1. tetragonal PbGeAs2 in I-42d: HSE06+D3 calculated band gap 0.00 eV
2. tetragonal Al2BiP in I-42d: HSE06+D3 calculated band gap 1.41 eV
3. orthorhombic PtGeIrAsS2 in Pca2_1: an optimally tuned hybrid with spin-orbit coupling calculated band gap 1.81 eV
4. Cs2NaSb in R3m: r2SCAN+rVV10 calculated band gap 1.15 eV
5. hexagonal MgO2 in P-6m2: r2SCAN meta-GGA calculated band gap 2.33 eV; vs lab value: MgO2 (Pa-3): optical gap = 4.41 eV (nanostructure, UV-Vis absorption)
6. monoclinic Ba12Hf6Zr5TiO36 in C2/m: r2SCAN meta-GGA calculated band gap 3.32 eV
7. orthorhombic BOF in Pbca: HSE06 hybrid DFT calculated band gap 11.20 eV
8. hexagonal HgWSe2 in P-6m2: HSE06+D3 calculated band gap 0.61 eV
9. orthorhombic NdYO3 in Pnma: r2SCAN meta-GGA (remark: 4f levels left out) calculated band gap 5.38 eV
10. monoclinic K2TlP7 in Cc: evGW0 calculated band gap 2.71 eV
11. Ba3Bi4 in P213: HSE06 hybrid DFT calculated band gap 0.76 eV
12. monoclinic ErBO3 in C2/c: HSE06 hybrid DFT (remark: 4f levels left out) calculated band gap 7.45 eV
13. tetragonal LaYTi2O5S2 in I4mm: DD-r2SCANH with spin-orbit coupling calculated band gap 2.16 eV
14. Au2S in Pn-3m: r2SCANh calculated band gap 2.96 eV
15. MnP-type RuAs: r2SCAN meta-GGA calculated band gap 0.00 eV
16. NbP2 in Cmc21: r2SCAN meta-GGA calculated band gap 0.00 eV
17. fergusonite TbNbO4: HSE06 hybrid DFT (remark: 4f levels left out) calculated band gap 5.24 eV
18. monoclinic Ta2W3Si10 in C2/m: HSE06 hybrid DFT calculated band gap 0.00 eV
19. GeAs in Fm-3m: r2SCAN meta-GGA calculated band gap 0.00 eV; vs lab value: GeAs (monoclinic layered, C2/m): band gap = 0.8 eV (single crystal, 77 K, scanning tunnelling spectroscopy)
20. La2MgZrS6 in P21/c: HSE06 hybrid DFT calculated band gap 2.49 eV
21. monoclinic AgGeSbSe3 in Cc: r2SCAN meta-GGA calculated band gap 0.84 eV
22. tetragonal BaLa2Se4 in I-42d: HSE06 hybrid DFT calculated band gap 2.57 eV
23. hexagonal Li2B3C13 in P-6m2: r2SCAN meta-GGA calculated band gap 0.00 eV
24. SrCN2 in I4/mcm: r2SCANh calculated band gap 4.23 eV